Simulation summary

Task: estimate the r²SCAN result for Ag3PSe4 (space group Pmn21).
Answer: bulk modulus 42 GPa

Task: estimate the r²SCAN+rVV10 result for AgBiP2S6 (space group P-1).
Answer: volume 22 Å³/atom
In experiments on it, the volume is 21.67 Å³/atom (293 K, diffraction).

Q: What does r²SCAN give for Y3In5O12 (space group Ia-3d)?
A: The net magnetic moment is 0.0 μB/atom.

Task: estimate the HSE result for orthorhombic perovskite SmFeO3.
Answer: density 7.27 g/cm³ and energy above competing phases -5 meV/atom
In experiments on SmFeO3 (Pnma), the density is 7.239 g/cm³ (single crystal, X-ray density, X-ray diffraction).

Q: What does r²SCAN give for the (010) surface plane of BaPtIn2 (space group Cmcm)?
A: The work function is 2.2 eV.

Q: What does r²SCAN give for Mn3Pt (space group P63/mmc)?
A: The volume is 15 Å³/atom.
Experiment gives Mn3Pt (Pm-3m) a volume of 14.08 Å³/atom (diffraction).

Q: What does AFQMC on cohesion (with the RPA's size correction) give for Ba3Al2O5F2 (space group I4/mmm)?
A: The cohesive energy by AFQMC is 5.74 eV per atom and the share of the cohesive energy that comes from correlation is 32 %.

Task: estimate the r²SCAN+DMFT at 600 K with a fixed double counting result for Heusler Co2FeSn (space group Fm-3m) (double counting: fixed, kelvin: 600).
Answer: magnetic ions' share of the states at the poorer edge of the gap by DMFT, taken as 0 if there is no gap or a wide band sets it 0.00 %

Task: estimate the HSE result for FePSe (space group P21/c).
Answer: theoretical least direct gap 2.16 eV

Task: estimate the HSE result for Al4CO4 (space group Cmc21).
Answer: theoretical least direct gap 5.34 eV

Q: What does r²SCAN+rVV10 give for Pb3TiO5 (space group P21)?
A: The volume is 17 Å³/atom.

Task: estimate the r²SCAN result for CaAu (space group Cmcm).
Answer: shear modulus 20 GPa and Young's modulus 53 GPa

Task: estimate the derived from VASP (r²SCAN) and from the RPA on formation and cohesion (on r²SCAN's orbitals) result for 4H-BaRuO3 (space group P63/mmc).
Answer: excess of the RPA's formation energy over the functional's 0.10 eV per atom

Task: estimate the HSE result for ferroelectric LiTaO3 (space group R3c).
Answer: volume 10 Å³/atom
When LiTaO3 (R3c) is measured, the volume is 10.56 Å³/atom (diffraction).

Task: estimate the PBEsol against the same structure relaxed again result for rock salt HfN (compare: structure).
Answer: energy in PBEsol above the lower structure in its try's report 19 meV per atom

Task: estimate the HSE result for Al4(P2S6)3 (space group C2).
Answer: theoretical band gap 3.2 eV

Q: What does r²SCAN give for Ti5Al2C3 (space group R-3m)?
A: The shear modulus is 132 GPa and the Young's modulus is 310 GPa.

Q: What does r²SCAN give for Ba3In2O6 (space group I4/mmm)?
A: The net magnetic moment is 0.0 μB/atom.

Q: What does r²SCAN+D4 give for C2Te2F6 (space group P21/c)?
A: The shear modulus is 4 GPa and the Young's modulus is 9 GPa.

Q: What does r²SCAN+rVV10 give for the (11-22) surface plane of AlB2-type BaGa2?
A: The work function is 3.0 eV.

Task: estimate the r²SCAN result for Y2WO6 (space group P212121).
Answer: net magnetic moment 0.0 μB/atom

Task: estimate the r²SCAN result for the (110) surface plane of Ti3SbN (space group Pm-3m).
Answer: surface energy 1.5 J/m2

Q: What does diffusion Monte Carlo on cohesion (with LDA's fixed nodes) give for Si2C2H3Cl5 (space group P-1)?
A: The cohesive energy by diffusion Monte Carlo is 4.07 eV per atom.

Task: estimate the r²SCAN result for the (102) surface plane of BaSr2O3 (space group Fddd).
Answer: surface energy 0.6 J/m2

Q: What does r²SCAN give for La2O3 (space group R-3)?
A: The formation energy is -3.7 eV/atom.
In experiments on La2O3 (A-type, P-3m1), the formation enthalpy is -1793.7 kJ/mol (298 K).

Task: estimate the r²SCAN result for Th2GeN2 (space group I4/mmm).
Answer: shear modulus 25 GPa and Young's modulus 67 GPa

Q: What does r²SCAN+U+rVV10 give for CoC4H2O4·3H2O (space group P-1) (remark: the magnetic order is undecided)?
A: The largest atomic moment is 2.63 μB, the magnetisation is 0.19 T and the lead of parallel spins over the best other order is 0.0 meV per magnetic atom.

Q: What does r²SCAN give for the (40-1) surface plane of Ba8Bi4O17 (space group Cm) (remark: may be polar)?
A: The surface energy is 0.6 J/m2.

Task: estimate the r²SCAN+rVV10 result for C2SF6 (space group P21/m).
Answer: formation energy -1.1 eV/atom

Q: What does r²SCAN give for the (120) surface plane of Ag2PbGeS4 (space group Ama2) (remark: perhaps lowered by a distortion)?
A: The surface energy is 0.3 J/m2.

Q: What does diffusion Monte Carlo on cohesion (with LDA's fixed nodes) give for beta-B2O3 (space group Cmc21)?
A: The cohesive energy by diffusion Monte Carlo is 6.70 eV per atom.
As measured, B2O3 (phase not stated) has a cohesive energy of 3145.7 kJ/mol (298 K, enthalpy of atomisation at 298.15 K).

Task: estimate the r²SCAN+rVV10 result for ScPS4 (space group P-1).
Answer: bulk modulus 24 GPa